Calculations on CrW3Si8 in #21 with hybrid DFT (HSE06) yield a ΔHf of -0.16 eV per atom.
Calculations on Cu2NiI4 in #121 with MACE-MPA-0 (machine-learned potential) yield a ΔHf of -0.28 eV per atom.
Calculations on TaNbSi4 in #8 with hybrid DFT (HSE06) (remark: doubtful: it includes the strain energy of another functional's geometry) yield a ΔHf of -0.09 eV per atom.
Calculations on Na2AgPO4 in I-42m with DFT (r2SCAN) yield a ΔHf of -2.02 eV per atom.
Calculations on Hg2GeTe4 in I-42m with r2SCAN+D3(BJ)-ATM yield a ΔHf of -0.12 eV per atom.
With DFT (PBEsol), we obtain for MgSnSe2 in P3m1 a ΔHf of -0.76 eV per atom.
With optB86b-vdW, we obtain for HfPd in #11 (remark: doubtful: it includes the strain energy of another functional's geometry) a ΔHf of -0.68 eV per atom. In experiments on HfPd (Cmcm), the formation enthalpy is -134.8 kJ/mol (high-temperature mixing calorimetry at 1400 K).
Calculations on Ta2TiN3 in #194 with hybrid DFT (HSE06) yield a ΔHf of -1.16 eV per atom.